SrAl2As2 [R-3m], at 300 K | r2SCAN+rVV10 | cubic forces at classical thermal displacements percent of harmonic: 18 | four phonon percent of heat carrying phonons scattering: 8 | tunnelling percent of conductivity: 1
LiBF₄ (lithium tetrafluoroborate) [P3₁21] | DFT (r2SCAN) | mean on site force constant (Li): 76 N/m | mean on site force constant (B): 608 N/m | mean on site force constant (F): 229 N/m
Ba2Ta6O15(TeO3)2 [C2/m], holes | r2SCAN + SOC | Seebeck coefficient at 900 K (doping 1e+18 per cm³): 816 μV/K | Seebeck coefficient at 900 K (doping 1e+19 per cm³): 618 μV/K | Seebeck coefficient at 900 K (doping 1e+20 per cm³): 419 μV/K | Seebeck coefficient at 900 K (doping 1e+21 per cm³): 220 μV/K
NaSr₃RuO₆ [R-3c] | r2SCAN and HSE06 | strongest infrared line: 469 cm-1 | strongest infrared line's intensity: 1567 km/mol | total infrared intensity: 8957 km/mol | highest polar longitudinal frequency: 655 cm-1
Y₂MnPdO₆ [P2₁/c], at a temperature of 300 K | r2SCAN+U | frequency below which heat is carried in 100 nm grains (50%): 80 cm-1 | frequency below which heat is carried in 100 nm grains (90%): 239 cm-1
BaGa₄Se₇ (BGSe) [Pc] | r2SCAN and r2SCAN+rVV10 | electronic permittivity: 6.36 | ionic permittivity: 6.94 | refractive index: 2.52 | birefringence: 0.080 | reflectance below the gap: 0.187 | electronic polarisability: 48.1 Å³ per formula unit [lab value: refractive index = 2.627 (at 587.5 nm, least principal value, 298 K, prism)]
AgCrTiS4 [Cm] | r2SCAN and PBEsol+U | electronic permittivity: 17.0 | ionic permittivity: 43.9 | refractive index: 4.13 | birefringence: 0.875 | reflectance below the gap: 0.372 | electronic polarisability: 26.6 Å³ per formula unit
Ba(OH)2·3H2O [Pnma], holes | HSE06 + SOC (remark: The holes are so heavy that they may hop rather than move in bands, which the calculation assumes) | highest power factor over relaxation time (300 K): 7.6 ×10¹⁰ W/(m K² s) | highest power factor over relaxation time (600 K): 8.8 ×10¹⁰ W/(m K² s) | highest power factor over relaxation time (900 K): 8.2 ×10¹⁰ W/(m K² s)
orthorhombic zinc germanium nitride [Pna2₁], electron transport | HSE06 + SOC | Seebeck coefficient at 300 K (doping 1e+18 per cm³): -300 μV/K | Seebeck coefficient at 300 K (doping 1e+19 per cm³): -126 μV/K | Seebeck coefficient at 300 K (doping 1e+20 per cm³): -33 μV/K
SrAuSi3 [I4mm] | DFT (r2SCAN) | rms displacement along one axis at 298 K (Sr): 0.093 Å | rms displacement along one axis at 298 K (Au): 0.083 Å | rms displacement along one axis at 298 K (Si): 0.091 Å
K₃(SeO₄)F [I4/mcm], electron transport | r2SCAN + SOC | Seebeck coefficient at 300 K (doping 1e+18 per cm³): -438 μV/K | Seebeck coefficient at 300 K (doping 1e+19 per cm³): -245 μV/K | Seebeck coefficient at 300 K (doping 1e+20 per cm³): -88 μV/K | Seebeck coefficient at 300 K (doping 1e+21 per cm³): -21 μV/K
Bi₂TeO₆ [P2₁/c] | DFT (r2SCAN) | calculated least direct gap: 4.15 eV | calculated band gap with spin-orbit coupling: 3.67 eV